Computed values

Task: estimate the rigid-ion Morse (force field) result for GeO2 [I41/amd].
Answer: mean atomic volume 10.2 Å³ per atom
As measured, GeO2 (P42/mnm) has a volume of 9.26 Å³/atom (diffraction).

Q: What does LDA give for Ca2BiTaO6 [I4/m] (under an applied pressure of 10 GPa)?
A: The mean atomic volume is 12.8 Å³ per atom.

Q: What does MACE-MPA-0 (machine-learned potential) give for A15 Mo3Sn?
A: The mean atomic volume is 16.6 Å³ per atom.

Task: estimate the MACE-MPA-0 (machine-learned potential) result for PbTiO3 [Amm2] (-1% equibiaxial strain in (001)).
Answer: mean atomic volume 12.9 Å³ per atom
In the lab, unstrained PbTiO3 (P4mm) shows a volume of 12.62 Å³/atom (298 K, diffraction).

Q: What does r²SCAN give for Zn7Mg [P-6m2]?
A: The mean atomic volume is 14.8 Å³ per atom.

Q: What does MACE-MPA-0+D3(BJ) (machine-learned potential) give for YSc6N7 [C2/m] (-1% equibiaxial strain in (010))?
A: The mean atomic volume is 11.5 Å³ per atom.

Q: What does GGA-PBEsol give for LiMnAs [P4/nmm] (-1% uniaxial strain parallel to [110])?
A: The mean atomic volume is 14.2 Å³ per atom.

Task: estimate the GGA-PBEsol result for MgInAlO4 [R3m].
Answer: mean atomic volume 11.2 Å³ per atom

Task: estimate the PBE+D3(BJ)+U result for 2H-AuAlO2.
Answer: mean atomic volume 11.2 Å³ per atom

Q: What does r²SCAN give for Hf5CuSn3 [P6_3/mcm]?
A: The mean atomic volume is 20.4 Å³ per atom.

Task: estimate the GGA-PBEsol result for Ni3Cu3Sn2 [P-6m2].
Answer: mean atomic volume 13.1 Å³ per atom

Q: What does PET-OMat-S (machine-learned potential) give for Ti3C2 MXene [P6_3/mmc] (under an applied pressure of 6 GPa)?
A: The mean atomic volume is 11.9 Å³ per atom.

Q: What does PET-MAD-S 1.6+D3(BJ) (machine-learned potential) give for Zn2AsBr [P2] (+0.8% equibiaxial strain in (001))?
A: The mean atomic volume is 23.0 Å³ per atom.

Q: What does PBE+D3(BJ) give for TiHfSe4 [P-6m2]?
A: The mean atomic volume is 22.7 Å³ per atom.

Task: estimate the GFN1-xTB (tight binding) result for InN [P-6m2].
Answer: mean atomic volume 15.3 Å³ per atom
Experimentally, InN (P63mc) has a volume of 15.39 Å³/atom (diffraction).

Task: estimate the GGA-PBEsol result for KBMo2O8 [P-3m1] (at 1.5 GPa).
Answer: mean atomic volume 13.5 Å³ per atom